Computed values

DFT-PBEsol run on In3Ga4BN8 (P3m1) finished: atomic volume = 12.2 Å3/atom
DFT-r2SCAN run on Y2BiSbO6 (R3) finished: cell length a = 6.195 Å, ρ = 5.776 g/cc
DFT-r2SCAN run on BaCuPS4 (I-4) finished: cell length a = 6.804 Å, c-axis length = 7.926 Å, ρ = 3.259 g/cc, mean nearest-neighbour (NN) spacing = 2.246 Å
optB86b-vdW run on CdCu4S5 (I-4) finished: density of states N(E) averaged over approximately E_F ± 0.2 eV = 0.737 states/eV per atom
PET-OMat-S (machine-learned potential) run on Mn4Al3 (I4/mmm) (remark: without LO-TO splitting) finished: top zone-centre optical mode = 401 cm^-1
HSE12s run on Sr3LiPd3 (Cmcm), under +5.4% shear between [010] and [100] finished: theoretical bandgap energy = 0.00 eV
DFT-r2SCAN run on Fe5BGe2 (I4/mcm), +2% biaxial strain in the (100) plane finished: magnetic moment per atom = 1.43 μ_B/atom
DFT-HSE06 run on FeInF6 (R-3m) (remark: not the ground state) finished: magnetic moment per atom = 0.62 μ_B/atom
PET-OMat-S (machine-learned potential) run on ordered Sn1.25Si0.75Pb (P3m1) finished: B_0 = 37 GPa
rVV10 run on Pd2Ni2SnGe (C2/m) finished: density of states N(E) averaged over approximately E_F ± 0.4 eV = 0.280 states/eV per atom
DFT-PBEsol run on Ge5Si10C (P3m1) finished: atomic volume = 19.7 Å3/atom
rev-vdW-DF2 run on Hf2TaSe6 (R-3), +0.8% biaxial strain in the (0001) plane finished: density of states N(E) averaged over approximately E_F ± 0.2 eV = 0.419 states/eV per atom, strain-induced change in total energy = 1.319 meV/atom, ⟨σ_∥⟩ (tension positive) = 1.132 GPa
DFT-PBEsol run on Zr2GeP3 (P-4m2), using the Zr2GeAs3 cell parameters finished: density of states N(E) averaged over approximately E_F ± 0.2 eV = 0.345 states/eV per atom
r2SCAN+rVV10 run on La2ScInO6 (C2/m) finished: atomic volume = 13.6 Å3/atom
DFT-HSE06 run on HgVC4N4S4 (I-4) finished: magnetic moment per atom = 0.07 μ_B/atom
M06-SX run on SrNiCl6 (R-3) finished: theoretical bandgap energy = 2.34 eV
DFT-HSE06 run on BaAu4Sb2 (R-3m) finished: theoretical bandgap energy = 0.00 eV
DFT-PBEsol run on PbGe3C2 (P3m1) finished: ΔH_f = 0.81 eV/atom
Stillinger-Weber (force field) run on Cd5S2SeTe2 (Cm) (remark: without LO-TO splitting) finished: top zone-centre optical mode = 356 cm^-1
DFT-PBEsol run on ErIrSi3 (I4mm), -0.8% uniaxial strain along [001] finished: magnetic moment per atom = 0.50 μ_B/atom
DFT-PBEsol run on μ-Nb7Co6, 12 GPa finished: density of states N(E) averaged over approximately E_F ± 0.4 eV = 1.001 states/eV per atom
DFT-HSE06 run on Rh2Ga2Sn (P-3m1) finished: density of states N(E) averaged over approximately E_F ± 0.2 eV = 0.346 states/eV per atom, G_VRH = 47.73 GPa, polycrystalline Young's modulus (Hill) = 129.5 GPa, C11 = 225.7 GPa, C12 = 98.73 GPa, C13 = 111.8 GPa
r2SCAN+rVV10 run on PtRu2NiGe4 (Pm) (remark: doubtful: it includes the strain energy of another functional's geometry) finished: ΔH_f = -0.33 eV/atom
DFT-HSE06 run on Ag3PS4 (Pmn21) finished: theoretical bandgap energy = 2.28 eV [measured: band gap = 2.43 eV (powder, diffuse reflectance)]